First-principles data

r2SCAN+U gives rhombohedral ScCr(BO3)2 (R-3) a crystal density of 3.81 g/cm³ and an energy above the convex hull of competing phases of 2 meV/atom.

DFT-r2SCAN predicts that Ba3Nd2O6 (R-3) (remark: 4f moments left out) has a total magnetic moment per atom of 0.00 Bohr magnetons per atom.

r2SCAN+rVV10 gives trigonal ThHf2Te6 (P-31m) a total magnetic moment per atom of 0.00 Bohr magnetons per atom.

DFT-HSE06 predicts that triclinic Cs4Fe2S5 (P-1) has a computed band gap of 2.85 eV.

DFT-PBE gives Cs6MgP2Te (R-3m) a cell volume per atom of 51.1 Å³ per atom.

r2SCAN+U predicts that BaU2O7 (I41/amd) has a cell volume per atom of 15.4 Å³ per atom.

DFT-r2SCAN gives CsCrCl3 (C2/c) an E_f of -1.82 eV atom⁻¹.

optB86b-vdW predicts that hexagonal AcCl2F (P6_3/mmc) has a crystal density of 5.26 g/cm³ and an energy above the convex hull of competing phases of 39 meV/atom.

r2SCAN+U+rVV10 predicts that orthorhombic titanium oxybromide (Pmmn) has a largest atom-resolved magnetic moment of 0.68 Bohr magnetons, a magnetisation μ_0M of 0.00 T and an E(lowest non-FM order) − E(FM) of -5 meV per magnetic atom.

DFT-PBE gives elpasolite Rb2NaScF6 an E_f of -3.31 eV atom⁻¹.

r2SCAN+rVV10 gives triclinic CaBe2(BO3)2 (P-1) a cell volume per atom of 9.4 Å³ per atom.

DFT-r2SCAN predicts that tetragonal U2Ni2Bi (P4/mbm) has a total magnetic moment per atom of 0.00 Bohr magnetons per atom.

DFT-r2SCAN predicts that cubic Li2N3 (Pm-3) has an E_f of -0.11 eV atom⁻¹.

DFT-r2SCAN gives monoclinic Li5OsO6 (C2/m) a largest atom-resolved magnetic moment of 0.41 Bohr magnetons, a magnetisation μ_0M of 0.00 T and an E(lowest non-FM order) − E(FM) of -2 meV per magnetic atom.

DFT-PBE predicts that SrRu2GeB (F222) has a total magnetic moment per atom of 0.00 Bohr magnetons per atom.

r2SCAN+rVV10 gives NiCrO3 (R-3) a crystal density of 5.66 g/cm³, an energy above the convex hull of competing phases of 23 meV/atom and an E_coh of 5.25 eV atom⁻¹.

DFT-r2SCAN gives cubic lithium monoboride (Fd-3m) a crystal density of 2.10 g/cm³, an energy above the convex hull of competing phases of 416 meV/atom and an E_coh of 3.71 eV atom⁻¹.

DFT-r2SCAN predicts that double perovskite Sr2MnReO6 has a largest atom-resolved magnetic moment of 3.87 Bohr magnetons, a magnetisation μ_0M of 0.34 T, an absolute value of the spin polarization at E_F of 6 % and an E(lowest non-FM order) − E(FM) of 17 meV per magnetic atom. In experiments on Sr2MnReO6 (P21/c), the saturation moment per atom is 0.28 μB (double perovskite, 4.2 K, at 5 T).

DFT-r2SCAN predicts that MgRh2Tl (I4/mmm) has a cell volume per atom of 16.1 Å³ per atom.

DFT-PBE gives trigonal BaAl2Si2 (P-3m1) a cell volume per atom of 24.4 Å³ per atom. Measurements on BaAl2Si2 (Pnma) find a volume of 23.12 Å³/atom (10 K, diffraction).

DFT-HSE06 predicts that orthorhombic InIrS (Pmn2_1) has a computed direct band gap of 1.33 eV.

DFT-PBE gives tetragonal ScTaIr2 (I4/mmm) a computed band gap of 0.00 eV.

DFT-PBE predicts that trigonal sodium tellurite (P3_1) has a total magnetic moment per atom of 0.00 Bohr magnetons per atom.

DFT-r2SCAN predicts that YbSi2 (P6/mmm) has a cell volume per atom of 18.3 Å³ per atom.